{"compound": "Ga5PAs4", "space_group": "Imm2", "system": "+3% (001) biaxial strain", "method": "r2SCAN meta-GGA", "unit-cell edge length a [Å]": 4.098, "length of lattice vector b [Å]": 20.48, "lattice parameter c [Å]": 5.470, "density ρ [g/cm^3]": 4.915, "avg. NN distance r_NN [Å]": 2.444, "shortest P–neighbor distance in the first coordination shell [Å]": 2.393}
{"compound": "Sc2Rh4ZnAl", "space_group": "P4/mmm", "method": "DFT (PBEsol)", "lowest q = 0 optical phonon frequency ν_opt (minus sign if imaginary) [cm^-1]": 116.2}
{"compound": "C10H6S2", "space_group": "P-1", "system": "pressure: 3 GPa", "method": "rVV10", "average volume per atom [Å^3/atom]": 9.7, "observed": "C10H6S2 (P-1) at ambient pressure: volume 11.80 Å³/atom (298 K, diffraction)"}
{"compound": "MgHgPb2P4", "space_group": "I-4", "system": "on the lattice of MgHgSn2P4", "method": "HSEsol", "calculated bandgap energy [eV]": 0.46}
{"compound": "C20H28I2O4", "space_group": "P21/c", "method": "rVV10", "shear modulus (VRH average) [GPa]": 5.00, "Hill-averaged Young's modulus [GPa]": 13.03, "isotropic Poisson ratio (VRH)": 0.303}
{"compound": "CS2", "space_group": "P42/mnm", "system": "at 0.5 GPa", "method": "TASK", "calculated minimum vertical band gap [eV]": 3.516}
{"compound": "WSn2S4Se2", "space_group": "P3m1", "system": "at the lattice parameters of WV2S4Se2", "method": "BEEF-vdW", "density of electronic states g(E) within roughly 0.2 eV on either side of the Fermi level [states/eV per atom]": 0.220}
{"compound": "Lu2O2Se", "space_group": "P-3m1", "method": "HSE06 hybrid DFT", "E_form [eV per atom]": -3.22}
{"compound": "W8Pt", "space_group": "I4/mmm", "method": "DFT-LDA", "remark": "doubtful: it includes the strain energy of another functional's geometry", "E_form [eV per atom]": 0.11}
{"compound": "Sr3MoO6", "space_group": "C2/m", "method": "GW (G₀W₀@r2SCAN)", "strong-absorption edge at α = 10 × 10⁴ cm⁻¹ [eV]": 4.473, "reflectance (589 nm) [%]": 12.69, "refractive index at 589 nm": 2.107, "imaginary refractive index (589 nm)": 0.000, "refractive index at 193 nm": 1.567, "imaginary refractive index (193 nm)": 0.729}
{"compound": "Hf3TaFe4", "space_group": "P4/mmm", "method": "DFT (PBEsol)", "unit-cell edge length a [Å]": 3.073, "lattice parameter c [Å]": 12.32, "density ρ [g/cm^3]": 13.41, "avg. NN distance r_NN [Å]": 2.648}
{"compound": "Lu2Si2S7", "space_group": "C2/m", "method": "r2SCAN meta-GGA", "average volume per atom [Å^3/atom]": 23.6}